Calculated properties

NiAs-type BeTe [P63/mmc] was studied in PET-OMAD-S (machine-learned potential), where its volume equals 18.7 Å³ per atom.

In experiments on NdCsO2 (P63/mmc), the volume is 20.03 Å³/atom (diffraction). NdCsO2 [R-3m, rhombohedral] was studied in DFT-PBEsol, where its volume equals 19.2 Å³ per atom.

ordered Al2Si0.5Ge0.5S5 [P1, triclinic] was studied in DFT-HSE06, where its calculated lowest direct band-gap energy E_dir equals 3.315 eV.

C16H4F6P2O2 [P-1, triclinic] was studied in rVV10, where its me* equals 3.39 m₀.

Co3Sr2BaO6 [C2, monoclinic] was studied in DFT-PBEsol, where its N(E) within ~0.4 eV of EF equals 0.563 states/eV per atom, its spin polarization around the Fermi energy equals -82.55 % and its largest on-site spin moment equals 2.306 Bohr magnetons.

W4MoGe3 [I4/mcm] was studied in DFT-PBEsol (remark: without LO-TO splitting), where its ω_max(Γ) equals 332 1/cm.

When C4H8I4Sn (P-421c) at ambient pressure is measured, the volume is 19.25 Å³/atom (298 K, diffraction). Within r2SCAN+D3(BJ), C4H8I4Sn [P-421c, tetragonal] (at 4.5 gigapascals) is found to have a volume of 15.2 Å³ per atom.

Al4Te3O3 [Cm, monoclinic] was studied in MACE-MPA-0 (machine-learned potential), where its ΔEf equals -1.56 eV atom⁻¹.